DFT results

| Formula | Space group | System | Method | Result | experimental value |
|---|---|---|---|---|---|
| B2 TiCo | No. 221 | - | r2SCAN+SOC | electronic density of states near the Fermi level (within about 0.2 eV) 0.604 states/eV per atom; maximum atom-resolved spin moment 1.363 μ_B; max. abs. orbital moment on a single atom 0.039 μ_B | - |
| Al2Se3 | No. 44 | - | HSE06 | theoretical Eg 2.49 eV | Al2Se3 (wurtzite, P63mc): band gap = 3.1 eV (298 K) |
| Cu2Se | Pn-3m | - | r2SCAN | cell volume per atom 23.1 Å^3/atom | Cu2Se (F-43m): volume = 16.60 Å³/atom (diffraction) |
| Sc3PtGa3Si2 | P-62m | - | r2SCAN | resistivity ρ at 300 K 61.4 μΩ cm | - |
| α-Sn | - | (110) in-plane biaxial strain of +1% | PBEsol+D3(BJ) | frequency of the lowest Γ-point optical mode (negative values denote imaginary frequencies) 188.8 cm^-1 | - |
| K2ThCl4IBr | Cm | - | HSE06 | volumetric mass density 3.194 g/cm³; average nearest-neighbor distance 2.879 Å; unit cell dimension b 7.443 Å; c 6.435 Å; conventional unit cell angle β 102.1 degrees; avg. 1NN shell distance (K site) 3.801 Å | - |
| Mo2PtPd3 | No. 25 | - | PBEsol | cell volume per atom 14.6 Å^3/atom | - |
| InGa3Al2P6 | No. 25 | - | HSE12 | theoretical Eg 2.33 eV | - |